Formula	Symmetry	System	experiment	Theory	Remark	Result
triclinic As5Te7I	P1, No. 1	selenium-on-arsenic substitution (SeAs) (site 1 of 5), 1 in 10	-	MACE-MPA-0+D3(BJ) (machine-learned potential)	-	substitution energy E_sub 0.27 eV
Cu8Al	-	(100) film, about 8 Å thick ({110} on the underlying cubic axes), with Co for the outermost Cu	-	SOGGA	-	E_vac − EF 4.48 eV
(001)-oriented monoclinic ScGa2AlO6 surface	C2/c, No. 15	10.3 Å film	-	r2SCAN+rVV10	-	γ_surf 1.73 J m-2
AuCuSn2	P-3m1	-	-	HSE	-	near-Fermi-level density of states (DOS, window half-width ≈ 0.4 eV) 0.270 states/eV per atom
A15 Nb3Te	-	lithium-on-niobium substitution (LiNb), 1 in 24	-	GGA-PBEsol	-	near-Fermi-level density of states (DOS, window half-width ≈ 0.4 eV) 0.553 states/eV per atom
rhombohedral Mg2ScTaO6	R3, No. 146	zirconium-on-scandium substitution (ZrSc), 1 in 4	-	AM05	-	total spin magnetic moment of the cell 0.998 μB; max. atomic spin moment ms 0.174 μB
Cr3N2	R-3c	(0001) surface, 9.4 Å film	-	MACE-MPA-0 (machine-learned potential)	-	γ_surf 2.04 J m-2
(100)-oriented tetragonal Sr2CuGe2O7 surface	P-421m, No. 113	4.1 Å film	-	SOGGA	-	total magnetic moment per atom 0.08 μB per atom
cubic Cu6CrO8	Fm-3m, No. 225	neutral hydrogen interstitial defect (H_i), 30-atom cell	-	GGA-PBEsol	-	near-Fermi-level density of states (DOS, window half-width ≈ 0.4 eV) 0.365 states/eV per atom; spin polarization near the Fermi level -0.11 %; total spin magnetic moment of the cell 3.99 μB; max. atomic spin moment ms 2.118 μB
Ti2Pt9Pd	P4/mmm	Co substituting for Pt (site 3 of 4), 1 in 18	-	GGA-PBEsol	doubtful	total spin magnetic moment of the cell 1.612 μB
orthorhombic Zn8SeTe7	Pmm2, No. 25	-	-	HSE	-	theoretical largest gap near EF 1.999 eV; theoretical energy separation between the highest filled and lowest empty states 1.999 eV
InGa2AlSb4	P-42m	Ni substituting for Ga, 1 in 8	-	GGA-PBEsol	-	substitution energy E_sub 1.27 eV
tetragonal VPt14Zn	P4/mmm, No. 123	palladium-on-platinum substitution (Pd_Pt) (site 1 of 5), 1 in 28	-	r²SCAN	-	cell parameter a 5.520 Å; c lattice constant 7.853 Å; average distance from the dopant site to its 12 nearest neighbors 2.793 Å; atomic volume change ΔΩ/Ω0 -0.153 %
tetragonal HfZr3Pd2	P4mm, No. 99	-	-	GGA-PBEsol	-	B0 139 GPa
(110)-oriented orthorhombic Ti2NbSn surface	Ama2, No. 40	8.5 Å film	-	PET-OMat-S (machine-learned potential)	-	γ_surf 1.60 J m-2
AuIn2	Fm-3m	Cr substituting for Au, 1 in 8	-	MS1	-	near-Fermi-level density of states (DOS, window half-width ≈ 0.4 eV) 0.345 states/eV per atom; spin polarization near the Fermi level -6.40 %; total spin magnetic moment of the cell 4.442 μB; max. atomic spin moment ms 3.791 μB
(100)-oriented tetragonal BaCa surface	P4/nmm, No. 129	11.7 Å film	-	HSE	-	near-Fermi-level density of states (DOS, window half-width ≈ 0.2 eV) 1.009 states/eV per atom
tetragonal AgCuSn	I4/mmm, No. 139	-	-	PET-OMAD-S (machine-learned potential)	-	polycrystalline shear modulus in the Voigt-Reuss-Hill approximation 9.94 GPa; Hill-averaged Young's modulus 28.74 GPa; C11 116.1 GPa; C12 61.16 GPa; C13 73.26 GPa; C33 154.2 GPa
rhombohedral KNaLiLaI6	R3, No. 146	-	-	HSE	-	theoretical bandgap 4.66 eV
(10-10)-oriented hexagonal Hf3Ir2RhAl3 surface	P-62m, No. 189	6.2 Å film	-	HSE	doubtful: it includes the strain energy of another functional's geometry	γ_surf 2.37 J m-2
monoclinic Mn3Fe4Co	C2/m, No. 12	neutral manganese-site vacancy (VMn) (next to 2 Co, 4 Fe and 2 Mn), 32-atom cell	-	r²SCAN	doubtful: the cell may not be fully relaxed	near-Fermi-level density of states (DOS, window half-width ≈ 0.4 eV) 0.719 states/eV per atom; spin polarization near the Fermi level -44.89 %; total spin magnetic moment of the cell 89 μB; max. atomic spin moment ms 3.638 μB
trigonal HfTa2NbN4	P3m1, No. 156	-	-	mBEEF	doubtful: it includes the strain energy of another functional's geometry	heat of formation -1.25 eV per atom
(100)-oriented orthorhombic GeO2 surface	Pnma, No. 62	9.7 Å film	bulk GeO2 (rutile, P42/mnm): band gap = 4.68 eV (10 K, optical absorption)	revTPSS	-	theoretical bandgap 2.99 eV
4Ha-NbSe2	-	sodium-on-niobium substitution (NaNb) (site 1 of 3), 1 in 16	-	HSE06+D3(BJ)	doubtful: the cells may differ in a second way, such as a distortion that only some of them made, so their differences needn't come from the stated change	substitution energy E_sub 3.13 eV